Calculated properties

Formula & Space group & System & measured & Functional & Remark & Result \\
\hline
MgCdZn2P4 & P21 & - & - & r²SCAN & - & volume 19 Å3/atom \\
Bi3 O7 Ru1 & P-1 & gap: HSE06, wavelength: 193, thickness: 500 & - & r²SCAN & - & theoretical Kane energy EP of the lowest direct interband transition 0.06 eV \\
As7 In1 Se12 & Pc & - & - & r2SCAN+rVV10 & - & formation energy per atom -0.2 eV/atom \\
Ge1 Zr1 & Cmcm & spin-orbit: if heavy & - & phonons alone in r2SCAN, at 300 K & - & intrinsic (phonon-limited) resistivity ρe-ph at T = 300 K (r²SCAN plus SOC correction, if any) 25.82 μΩ cm; electronic mean free path ℓ at T = 300 K from r²SCAN, with any spin–orbit coupling correction included 10.5 nm \\
Cd2 S2 Se6 Si3 & P2 & - & - & r²SCAN & - & density ρ 4.15 g cm⁻³; E_compound − E_competing phases 38 meV atom⁻¹; E_coh 3.48 eV/atom \\
B3 In1 O9 Sr3 & R-3 & - & - & r²SCAN & - & net magnetization 0.0 μB per atom \\
BaTeF6 & P21/m & gap: G0W0 & - & the Bethe-Salpeter equation (on r2SCAN's bands) & - & Bethe-Salpeter binding energy Eb of the first singlet exciton 1.733 eV; first bright exciton energy above S1 32 meV; energy difference ΔE between the first non-dark singlet state and the lowest singlet state 32 meV; total oscillator strength f_tot of the first bright exciton 1.26 per nm³; polarization-maximized oscillator strength of the lowest bright excitonic transition 3.8 per nm³; singlet–triplet exchange splitting of the lowest exciton 1461.0 meV \\
Li6MoO6 & R-3 & - & - & r²SCAN & - & volume 9 Å3/atom \\
ordered Be2Ge0.5Si0.5 (1 0 0) surface & Cmmm & - & - & r²SCAN & perhaps lowered by a distortion & surface energy 0.5 J m⁻² \\
Dy2 Mo1 O6 & P2/c & - & Dy2 Mo1 O6 (C2/c): volume 12.88 Å³/atom (diffraction) & r²SCAN & - & volume 12 Å3/atom \\
C3 N5 Ti8 & R-3m & - & - & r²SCAN & - & formation energy per atom -1.6 eV/atom \\
Ga2 S3 Sn1 & P3m1 & - & - & r2SCAN+rVV10 & - & volume 24 Å3/atom \\
Ir2 Si3 & P6_3/mmc & - & - & r²SCAN & - & net magnetization 0.0 μB per atom \\
Be2 Ni3 Si2 & R-3m & - & - & phonons alone in r2SCAN, at 300 K & - & r2SCAN electron mean free path at 300 K 17.4 nm \\
Ca2CuWO6 & P-1 & - & - & r2SCANh & - & maximum on-site magnetic moment 0.73 μB; saturation magnetization 0.00 T; FM stabilisation energy against the most favourable competing order -10 meV per magnetic atom \\
N5 Zr8 & P-4m2 & - & - & linear response in r2SCAN & - & electron-phonon coupling constant λ 0.40 \\